DFT results

With MS2, we obtain for the SnGeO4 (001) surface (I41/a) (film thickness 5.4 Å) an ionization potential of 7.98 eV. With HSE06@PBE, we obtain for the Sn2S3Se (110) surface (Imm2) (film thickness 15.7 Å) an electron affinity of 5.07 eV. Calculations on a neutral tin-site vacancy in antiperovskite Ca3SnO (Pm-3m) (35-atom cell, μ_i = μ_i(pure element)) with PBE+D3(BJ) (remark: doubtful: it includes the strain energy of another functional's geometry) yield a formation energy of 4.56 eV. Calculations on the (11-20) surface of InAlCTe (R3m) (5.8 Å film) with DFT-PBE yield an electron affinity of 4.29 eV. With WC, we obtain for Co3NiSi8 (Pmmm) a density of states within about 0.4 eV of the Fermi level of 0.272 states/eV per atom. Calculations on the WMo (010) surface (Cmmm) (film thickness 11.1 Å) with RPBE yield a work function of 4.46 eV. Calculations on LaY3N4 (Pm-3m) with MACE-MPA-0 (machine-learned potential) yield a volume of 15.9 Å³ per atom. With DFT-r2SCAN, we obtain for KIn2Ga2 (I4/mmm) a density of states within about 0.4 eV of the Fermi level of 0.288 states/eV per atom. Calculations on Hf2GeSiO8 (I-4) with DFT-PBE yield a lattice constant a of 4.830 Å, a lattice constant c of 10.61 Å, a density of 7.861 g/cm³, a mean distance to the nearest neighbour of 1.799 Å and a mean distance from Hf to its 8 nearest neighbours of 2.214 Å. Calculations on the (11-20) surface of O2-LiCoO2 (P63mc) (7.0 Å film) with DFT-PBEsol yield a surface energy of 2.29 J/m². With DFT-r2SCAN, we obtain for a (100) film of VO2 (about 11 Å thick) a net magnetic moment of 0.33 μB per atom. With DFT (LDA), we obtain for a silicon-for-gallium substitution (site 1 of 5) in InGa5N6 (P3m1) (site fraction 1/15) a calculated widest gap near the Fermi level of 0.427 eV and a calculated gap between filled and empty levels of 0.000 eV. Calculations on a zinc-for-gallium substitution (site 2 of 2) in In2Ga2SSe3 (P3m1) (site fraction 1/8) with PBE+D3(BJ) yield a lattice constant a of 3.875 Å, a lattice constant c of 16.05 Å, a mean distance from the doped site to its 4 nearest neighbours of 2.505 Å and a change in volume per atom of -0.993 %. Calculations on a sulfur-for-bismuth substitution in Ca3TiCBi2 (P-6m2) (site fraction 1/8) with DFT-PBE yield a lattice constant a of 3.772 Å, a lattice constant c of 14.67 Å, a mean distance from the doped site to its 12 nearest neighbours of 3.367 Å and a change in volume per atom of -1.528 %. With DFT (LDA), we obtain for a (010)-oriented surface of vanadium pentoxide (V2O5) (Pmmn) (film thickness 11.6 Å) an ionization potential of 6.53 eV. Calculations on a rhenium-for-tungsten substitution in C15 HfW2 (Fd-3m) (site fraction 1/16) with DFT-PBE yield a density of states within about 0.4 eV of the Fermi level of 0.442 states/eV per atom. Calculations on a neutral aluminum-site vacancy (site 4 of 4) in GaAl2N3 (P3m1) (48 atoms per supercell) with DFT-r2SCAN yield a calculated widest gap near the Fermi level of 1.748 eV and a calculated gap between filled and empty levels of 0.131 eV. When GaAl2N3 (alloy, P63mc) is measured, the band gap is 4.87 eV (film, optical transmittance and reflectance). With DFT-PBE, we obtain for In3Al2PAs4 (Cm) a volume of 26.3 Å³ per atom. Calculations on a neutral germanium-site vacancy in a sheet of GeSb2SeTe3 (28 atoms per supercell) with DFT-PBEsol (remark: doubtful) yield a net spin moment of the cell of 0.185 μB and a largest spin moment on one atom of 0.017 μB. Calculations on Sr7CaIn2Bi2 (Fmm2) with DFT-r2SCAN yield a density of 4.480 g/cm³, a mean distance to the nearest neighbour of 3.366 Å, a lattice constant a of 10.48 Å, a lattice constant b of 10.49 Å, a lattice constant c of 17.54 Å and a mean distance from Ca to its 12 nearest neighbours of 3.722 Å. With MACE-MPA-0 (machine-learned potential), we obtain for Fe3WCo2Ni2 (Cmm2) a volume of 11.7 Å³ per atom. Calculations on P substituting for Te (site 4 of 6) in BiSb3Te6 (R3m) (5.56% P) with PBE+D3(BJ) yield a calculated gap between filled and empty levels of 0.000 eV. Calculations on the NaLiY2Se4 (010) surface (C2/m) (film thickness 10.1 Å) with HSE06@PBE yield an ionization potential of 5.20 eV. Calculations on the B20 PtAl (001) surface (film thickness 7.3 Å) with DFT-PBE yield a density of states within about 0.2 eV of the Fermi level of 0.318 states/eV per atom. With DFT (LDA), we obtain for Pb substituting for Sc in a sheet of ScSbTe3 (1 in 4) (remark: doubtful) a net spin moment of the cell of 0.000 μB and a largest spin moment on one atom of 0.000 μB. Calculations on the FeCo2 (001) surface (Cmcm) (film thickness 4.1 Å) with DFT-PBEsol yield a mean distance to the nearest neighbour of 2.336 Å, a distance between the film's outermost nuclei of 2.155 Å and a shortest distance between two atoms of 2.322 Å. Calculations on the (10-10) surface of wurtzite ZnO (P63mc) (5.6 Å film) with DFT-PBEsol yield an ionization potential of 5.90 eV. In the lab, the (10-10) surface of ZnO (P63mc) shows an ionisation energy of 7.82 eV ((10-10) face). With PBE0@PBE, we obtain for GaAlB2N4 (P3m1) a calculated band gap of 5.58 eV. With WC, we obtain for the Li3Cl2I (100) surface (I4/mmm) (film thickness 9.7 Å) (remark: doubtful: the cell's symmetry or starting geometry may have kept it from a lower structure) a calculated smallest direct gap of 3.064 eV. With revTPSS, we obtain for a neutral tin-on-magnesium antisite (site 1 of 2) in Mg2SnSiN4 (I-4) (32-atom cell, μ_i = μ_i(pure element)) (remark: doubtful: it includes the strain energy of another functional's geometry) a formation energy of 4.48 eV. Calculations on a sheet of TiS2 (P-3m1) (4 layers) with DFT (LDA) yield a calculated band gap of 0.00 eV. Experimentally, TiS2 (P-3m1) has a band gap of 1.0 eV (film, 1 layer, ARPES). Calculations on a germanium-for-silicon substitution in fluorite-type cobalt disilicide (x_Ge = 12.5%) with DFT-PBEsol (remark: doubtful: the k-mesh, or the interpolation on it, may be too coarse) yield a density of states within about 0.4 eV of the Fermi level of 0.339 states/eV per atom.